DFT results

Q: What does r2SCAN+U give for Cu3TlO2 in P-3m1, #164?
A: The theoretical density is 7.23 g/cc and the energy above the lowest-energy combination of other phases is 57 meV per atom.

Q: What does DFT-HSE06 give for Cd2CN2F2 in P-3m1, #164?
A: The ΔEf is -0.93 eV per atom.

Task: estimate the r2SCAN+rVV10 result for BeOsSi in I4mm, #107.
Answer: magnetic moment 0.00 μB per atom

Task: estimate the r2SCAN+rVV10 result for a SnBeRb2Te4(012) slab in Fddd, #70.
Answer: surface energy 0.19 J m⁻²

Task: estimate the DFT-r2SCAN result for Cs2Cd5SnSe8 in C2/c.
Answer: V/N 32.8 Å3/atom

Q: What does HSE06 with spin-orbit coupling give for wurtzite GaSb in P63mc?
A: The calculated Eg is 0.48 eV.
Experimentally, GaSb (P63mc) has a band gap of 0.84 eV (nanostructure, monochromated valence EELS onset).

Q: What does phonons at Γ and the response to a field (r2SCAN) give for ordered ZnSb1.5As0.5 in P4_1, #76 (temperature: 900, bands: hse06, carriers: electrons, doping: 19)?
A: The relative permittivity εr (static, AMSET input) is 13.5 and the ħω_po is 20 meV.

Q: What does r2SCAN, for the best-conducting or the mean polarisation give for Zn4Cu3Pd in I4/mmm, #139?
A: The ħω_p of the lowest plasmon (most conductive polarisation or polarisation average) is 12.53 eV.

Task: estimate the DFT-r2SCAN result for a ReW2C3(10-11) slab in R32, #155.
Answer: surface energy 4.01 J m⁻²

Task: estimate the DFT-HSE06 result for InI3 in C2/m.
Answer: calculated Eg 2.47 eV
When InI3 (P21/c) is measured, the band gap is 2.71 eV (powder, diffuse reflectance).

Task: estimate the ensemble Monte Carlo (on r2SCAN's valleys corrected by HSE06, with an input set by hand) result for cubic zinc indium sulfide (bands: hse06, direction: fastest, kelvin: 300, field: 100, length: 50, height: 0.7) (remark: with an input chosen by hand).
Answer: peak electron drift velocity 1.87 10⁷ cm/s, electric field to reach 90% of the maximum electron drift velocity 48 kV/cm, electric field at peak electron drift velocity 65 kV/cm, (v_peak − vd(2E_peak))/v_peak for electrons 27 %, electron drift velocity at 100 kV/cm 1.56 10⁷ cm/s and average energy per electron in an electric field of 100 kV/cm 0.584 eV

Q: What does r2SCANh give for VNbO4 in P2_12_12, #18?
A: The site magnetic moment (max.) is 1.51 μB, the saturation magnetisation μ_0M_s is 0.00 T and the energy by which FM order is favored over the best competing order is -1 meV per magnetic atom.

Q: What does r2SCAN+rVV10 give for Ru2NbIn in Fm-3m?
A: The magnetic moment is 0.00 μB per atom.

Q: What does DFT-PBEsol give for Zn5Ru in P-62m, #189?
A: The magnetic moment is 0.00 μB per atom.

Task: estimate the DFT-r2SCAN result for Y2SnO2S2 in R-3m.
Answer: magnetic moment 0.00 μB per atom

Task: estimate the DFT-r2SCAN result for SiPS in Pnma, #62.
Answer: theoretical density 1.94 g/cc and cohesive energy of the solid 4.06 eV per atom

Q: What does DFT-r2SCAN give for Cd2B9N9 in P-1, #2?
A: The spectral width of the transparent region above the lowest plasmon frequency is 0.04 eV, the spectral bandwidth of optical hyperbolicity is 1.36 eV, the C* value in CIELAB colour space is 18, the perceptual lightness L* is 57, the colour coordinate a* is -5 and the b* component in CIE L*a*b* color space is 17.

Q: What does DFT-PBEsol give for Na3PO4 in Pmn21?
A: The calculated Eg is 3.97 eV.

Q: What does DFT-r2SCAN give for Al2IrRe4 in I4/mmm, #139?
A: The incompressibility is 292 GPa.

Q: What does Meep, on r2SCAN with the gap of HSE06 give for NiFe2TaTi2As3 in I-4m2, #119?
A: The wire-grid PER at 365 nm is 51.1 dB and the TM transmittance of the wire-grid polarizer at 365 nm is 58 %.

Q: What does DFT-r2SCAN give for Tc2MoHf in Fm-3m, #225?
A: The electrical resistivity of a square nanowire 8 nm wide at 300 K (r2SCAN) is 37.6 μΩ cm.

Q: What does r2SCAN+rVV10 give for TlNaTe2 in I-42d, #122?
A: The calculated Eg (direct) is 0.95 eV.

Q: What does DFT-r2SCAN give for CuRu4Ta2Ge in P4/mmm, #123?
A: The calculated Eg is 0.00 eV.

Task: estimate the DFT-r2SCAN result for spinel magnesium scandium sulfide (temperature: 300).
Answer: lattice contribution to the c-axis thermal conductivity at 300 K from Boltzmann transport theory at the r2SCAN level 10.31 W/mK

Task: estimate the a thermal average over PBEsol's bands (fitted to HSE06's) result for NiAs-type barium oxide (carriers: electrons).
Answer: electron conductivity effective mass (HSE06) 0.579 m_e

Task: estimate the DFT-r2SCAN result for YGaB2O6 in R-3, #148.
Answer: theoretical density 4.53 g/cc, energy above the lowest-energy combination of other phases 11 meV per atom and cohesive energy of the solid 6.49 eV per atom

Q: What does DFT-r2SCAN give for KNa4LiAlAs3 in P-1?
A: The ΔEf is -0.64 eV per atom.

Task: estimate the DFT-r2SCAN result for ordered Na2.5Li0.5AlF6 in R3, #146.
Answer: calculated Eg 7.97 eV

Q: What does Boltzmann equation in r2SCAN, with S's mass set to 79 give for platinum(II) sulfide (PtS) in P4_2/mmc, #131 (temperature: 300, mass of: S, mass: 79.0)?
A: The relative coherence contribution to the lattice thermal conductivity at 300 K (BTE, r2SCAN, one element's mass changed) is 0.13 %, the four-phonon contribution to the total scattering rate of heat-carrying phonons at 300 K with one element's mass modified (BTE, r2SCAN) is 7.5 %, the phonon mean free path at 50% cumulative lattice thermal conductivity at 300 K (BTE, r2SCAN, one element's mass changed) is 224.6 nm, the lattice thermal conductivity along the a axis at 300 K from the Boltzmann transport equation in r2SCAN with the atomic mass of one element changed is 53.67 W/mK, the r2SCAN lattice thermal conductivity κ_lat in the b direction at 300 K from the Boltzmann transport equation with one element's mass altered is 53.67 W/mK and the r²SCAN Boltzmann transport lattice thermal conductivity κ_lat along c at 300 K with an artificial mass for one element is 51.01 W/mK.

Q: What does DFT-r2SCAN give for ScSbO4 in P2/c, #13?
A: The κph,a (300 K, r2SCAN BTE) is 15.01 W/mK, the lattice thermal conductivity along the b axis at 300 K (BTE, r2SCAN) is 14.57 W/mK, the lattice contribution to the c-axis thermal conductivity at 300 K from Boltzmann transport theory at the r2SCAN level is 18.03 W/mK, the r2SCAN BTE mean free path Λ50 at 50% thermal conductivity accumulation at 300 K is 58.8 nm, the average LTC at 300 K excluding isotope scattering, from r2SCAN Boltzmann transport calculations is 15.93 W/mK and the 4-phonon to total scattering rate ratio for heat-carrying modes (phonon BTE, r2SCAN, 300 K) is 2.2 %.

Task: estimate the r2SCAN with the coupling to phonons result for Ti5CN4 in I4/m, #87 (spin-orbit: if heavy).
Answer: r2SCAN electronic specific heat coefficient γ, including any spin-orbit correction 14.57 mJ/(mol K²)

Q: What does an independent-particle absorption spectrum (r2SCAN, shifted to HSE06's gap) give for ordered SrZr0.5Ti0.5B2O6 in P-1, #2 (gap: HSE06, wavelength: 589, thickness: 500)?
A: The calculated absorption onset offset E_onset − Eg is 0.06 eV, the index of refraction at 589 nm is 1.84 and the birefringence at a wavelength of 589 nm is 0.100.